{"compound": "rhombohedral Al₃B₄N₇", "space_group": "R3m, no. 160", "method": "DFT-r2SCAN", "lattice constant a [Å]": 2.810, "lattice constant c [Å]": 48.25}
{"compound": "trigonal Ti₂W₃C₂N₃", "space_group": "P3m1, no. 156", "system": "fluorine dopant on a carbon site (FC) (next to 6 W), 1 out of 8", "method": "DFT-r2SCAN", "lattice constant a [Å]": 2.903, "lattice constant c [Å]": 14.18, "change in volume per atom [%]": 1.139}
{"compound": "tetragonal Cs₃MnI₅", "space_group": "I4/mcm, no. 140", "system": "sodium dopant on a cesium site (NaCs) (10-fold site), 1 out of 12", "method": "DFT-r2SCAN", "lattice constant a [Å]": 10.38, "lattice constant c [Å]": 16.32, "mean distance from the doped site to its 10 nearest neighbours [Å]": 4.134, "change in volume per atom [%]": 0.042}
{"compound": "TiPt9Pd2", "space_group": "P4/mmm", "system": "Ag substituting for Pd, 1 in 4", "method": "DFT-r2SCAN", "lattice constant a [Å]": 3.930, "lattice constant c [Å]": 11.81, "mean distance from the doped site to its 12 nearest neighbours [Å]": 2.806, "change in volume per atom [%]": 0.508}
{"compound": "orthorhombic ZrSnTe₄", "space_group": "Cmc2₁, no. 36", "method": "r2SCAN+D3(BJ)", "lattice constant a [Å]": 4.078, "lattice constant b [Å]": 16.41, "lattice constant c [Å]": 11.45, "density [g/cm³]": 6.247, "mean distance to the nearest neighbour [Å]": 2.831, "mean spacing of the layers [Å]": 8.203}
{"compound": "tetragonal Ti₂Pt", "space_group": "I4/mmm, no. 139", "system": "silver dopant on a platinum site (AgPt), 1 out of 9", "method": "DFT-r2SCAN", "lattice constant a [Å]": 3.143, "lattice constant c [Å]": 9.695, "mean distance from the doped site to its 8 nearest neighbours [Å]": 2.750, "change in volume per atom [%]": 0.653}
{"compound": "Sr₅Mg", "system": "slab model of the (101̄0) surface, approximately 12 Å in thickness, {11-20}-oriented with respect to the parent hexagonal axes", "method": "DFT-PBEsol", "lattice constant a [Å]": 6.544, "lattice constant b [Å]": 6.988, "mean distance to the nearest neighbour [Å]": 3.789, "height between the outermost atoms [Å]": 10.56}
{"compound": "cubic RhCo₂", "space_group": "Fd3̄m, no. 227", "method": "DFT-PBEsol", "lattice constant a [Å]": 6.558}
{"compound": "tetragonal KTlTe₂", "space_group": "I4/mcm, no. 140", "system": "lead dopant on a thallium site (PbTl), 1 out of 8", "method": "DFT-r2SCAN", "lattice constant a [Å]": 8.736, "lattice constant c [Å]": 7.491, "mean distance from the doped site to its 4 nearest neighbours [Å]": 2.996, "change in volume per atom [%]": -0.194}
{"compound": "Sn2Ge3SeTe4", "space_group": "Imm2", "method": "DFT-r2SCAN", "lattice constant a [Å]": 4.220, "lattice constant b [Å]": 6.092, "lattice constant c [Å]": 22.69, "density [g/cm³]": 5.948, "mean distance to the nearest neighbour [Å]": 2.843, "shortest distance between two atoms [Å]": 2.662}
{"compound": "rhombohedral Nb₂V₃Fe", "space_group": "R3̄m, no. 166", "system": "cobalt dopant on an iron site (Co_Fe), 1 out of 4", "method": "DFT-r2SCAN", "lattice constant a [Å]": 5.008, "lattice constant c [Å]": 11.99, "mean distance from the doped site to its 6 nearest neighbours [Å]": 2.488, "change in volume per atom [%]": -0.042}
{"compound": "cubic perovskite strontium metasilicate", "system": "nickel dopant on a silicon site (NiSi), 1 out of 8", "method": "DFT-r2SCAN", "lattice constant a [Å]": 3.701, "mean distance from the doped site to its 6 nearest neighbours [Å]": 2.014, "change in volume per atom [%]": 3.578}
{"compound": "SrMg2Ti2O7", "space_group": "Imm2", "method": "DFT-r2SCAN", "lattice constant a [Å]": 3.958, "lattice constant b [Å]": 16.51, "lattice constant c [Å]": 4.073}
{"compound": "alpha-TiPd", "experimental value": "a = 4.55 Å (powder, X-ray diffraction, on the paper's own axes)", "method": "DFT-PBEsol", "lattice constant a [Å]": 4.525, "lattice constant b [Å]": 2.759, "lattice constant c [Å]": 4.837, "density [g/cm³]": 8.485, "mean distance to the nearest neighbour [Å]": 2.705, "shortest distance between two atoms [Å]": 2.705}
{"compound": "Mg15Bi", "space_group": "P-6m2", "system": "Mn substituting for Mg (site 2 of 5), 1 in 30", "method": "DFT-r2SCAN", "lattice constant a [Å]": 6.368, "lattice constant c [Å]": 10.28, "mean distance from the doped site to its 12 nearest neighbours [Å]": 3.129, "change in volume per atom [%]": -1.253}
{"compound": "monoclinic Y₂Rh₂In", "space_group": "C2/m, no. 12", "method": "DFT-r2SCAN", "lattice constant a [Å]": 9.317, "lattice constant b [Å]": 5.888, "lattice constant c [Å]": 4.396}
{"compound": "tetragonal Ru₄Zn₂SnGe", "space_group": "P4/mmm, no. 123", "method": "DFT-r2SCAN", "lattice constant a [Å]": 4.292, "lattice constant c [Å]": 6.134}
{"compound": "FeCoSi", "space_group": "Pnma", "experimental value": "a = 4.942, b = 3.776, c = 7.172 Å (powder, Guinier X-ray diffraction, on the paper's own axes)", "method": "DFT-PBEsol", "lattice constant a [Å]": 4.799, "lattice constant b [Å]": 3.715, "lattice constant c [Å]": 7.032}
{"compound": "rhombohedral SrB₂MnO₆", "space_group": "R3̄, no. 148", "method": "DFT-r2SCAN", "lattice constant a [Å]": 4.792, "lattice constant c [Å]": 16.35}
{"compound": "monoclinic CuSn₂Sb₃", "space_group": "Cc, no. 9", "system": "lead dopant on a tin site (PbSn) (site 2 of 2), 1 out of 12", "method": "DFT-r2SCAN", "lattice constant a [Å]": 7.775, "lattice constant b [Å]": 13.44, "lattice constant c [Å]": 7.775, "mean distance from the doped site to its 4 nearest neighbours [Å]": 2.936, "change in volume per atom [%]": 0.480}
{"compound": "tetragonal Pd₆ZnBi", "space_group": "P4/mmm, no. 123", "system": "antimony dopant on a bismuth site (SbBi), 1 out of 4", "method": "DFT-r2SCAN", "lattice constant a [Å]": 3.997, "lattice constant c [Å]": 7.877, "mean distance from the doped site to its 12 nearest neighbours [Å]": 2.831, "change in volume per atom [%]": -0.770}
{"compound": "orthorhombic dibarium silicate", "system": "magnesium dopant on a barium site (MgBa) (20-fold site), 1 out of 8", "method": "DFT-r2SCAN", "lattice constant a [Å]": 7.522, "lattice constant b [Å]": 5.688, "lattice constant c [Å]": 10.47, "mean distance from the doped site to its nearest neighbour [Å]": 1.975, "change in volume per atom [%]": 0.045}
{"compound": "ScHfSb", "space_group": "P4/nmm", "system": "In substituting for Sb, 1 in 8", "method": "DFT-r2SCAN", "lattice constant a [Å]": 4.221, "lattice constant c [Å]": 7.739, "mean distance from the doped site to its 9 nearest neighbours [Å]": 3.003, "change in volume per atom [%]": 0.635}
{"compound": "monoclinic Hf₂PtGe₂", "space_group": "C2/m, no. 12", "system": "iron dopant on a platinum site (FePt), 25% Fe-doped", "method": "DFT-r2SCAN", "lattice constant a [Å]": 9.953, "lattice constant b [Å]": 4.004, "lattice constant c [Å]": 9.794, "mean distance from the doped site to its 9 nearest neighbours [Å]": 2.631, "change in volume per atom [%]": -1.702}
{"compound": "AgCuS", "space_group": "Cmcm", "system": "Mg substituting for Cu, 25% Mg", "method": "DFT-PBEsol", "lattice constant a [Å]": 3.945, "lattice constant b [Å]": 6.896, "mean distance from the doped site to its 3 nearest neighbours [Å]": 2.347, "change in volume per atom [%]": 6.433}
{"compound": "triclinic Sc₃Se₂S₂", "space_group": "P1̄, no. 2", "method": "DFT-r2SCAN", "lattice constant a [Å]": 3.730, "lattice constant b [Å]": 6.455, "lattice constant c [Å]": 6.581, "density [g/cm³]": 3.961, "mean distance to the nearest neighbour [Å]": 2.634, "mean distance from Sc to its 6 nearest neighbours [Å]": 2.649}
{"compound": "orthorhombic Rh₂PtCuAl₈", "space_group": "C222, no. 21", "method": "DFT-r2SCAN", "lattice constant a [Å]": 5.285, "lattice constant b [Å]": 8.420, "lattice constant c [Å]": 8.336}
{"compound": "MgYScAl", "space_group": "F-43m", "method": "DFT-r2SCAN", "lattice constant a [Å]": 7.149}
{"compound": "cubic Hf₂FeIr", "space_group": "Fm3̄m, no. 225", "system": "titanium dopant on a hafnium site (TiHf), 1 out of 16", "method": "DFT-r2SCAN", "remark": "doubtful", "lattice constant a [Å]": 6.412, "mean distance from the doped site to its 8 nearest neighbours [Å]": 2.739, "change in volume per atom [%]": -0.789}
{"compound": "FePd9Ag2", "space_group": "P4/mmm", "method": "DFT-PBEsol", "lattice constant a [Å]": 3.901, "lattice constant c [Å]": 11.57}
{"compound": "triclinic BaI₄", "space_group": "P1̄, no. 2", "method": "DFT-r2SCAN", "lattice constant a [Å]": 6.427, "lattice constant b [Å]": 8.923, "lattice constant c [Å]": 9.388, "density [g/cm³]": 4.454, "mean distance to the nearest neighbour [Å]": 3.152, "shortest distance between two atoms [Å]": 2.896}
{"compound": "hexagonal Sc₁₀Sb₃Te₃", "space_group": "P6̄2m, no. 189", "system": "chlorine dopant on a tellurium site (ClTe), 1 out of 6", "method": "DFT-r2SCAN", "lattice constant a [Å]": 8.488, "lattice constant c [Å]": 5.809, "mean distance from the doped site to its 11 nearest neighbours [Å]": 3.184, "change in volume per atom [%]": -0.466}